{"compound": "Sr3Tc2O7", "space_group": "No. 139", "method": "r2SCAN", "cell volume per atom [Å³/atom]": 13}
{"compound": "Mg6PdPt2", "space_group": "No. 164", "method": "r2SCAN", "cell volume per atom [Å³/atom]": 17}
{"compound": "TlIF6", "space_group": "No. 166", "method": "r2SCAN", "cell volume per atom [Å³/atom]": 18}
{"compound": "FePt2Cu", "space_group": "No. 123", "method": "r2SCAN", "cell volume per atom [Å³/atom]": 14}
{"compound": "DyZn3", "space_group": "No. 62", "experiment": "volume = 18.53 Å³/atom (diffraction)", "method": "r2SCAN", "cell volume per atom [Å³/atom]": 18}
{"compound": "Ti2AgGa", "space_group": "No. 123", "method": "r2SCAN", "cell volume per atom [Å³/atom]": 16}
{"compound": "C10H14O5", "space_group": "P-1", "method": "r2SCAN+rVV10", "cell volume per atom [Å³/atom]": 9}
{"compound": "In5Br3Cl2", "space_group": "No. 12", "method": "r2SCAN+rVV10", "cell volume per atom [Å³/atom]": 29}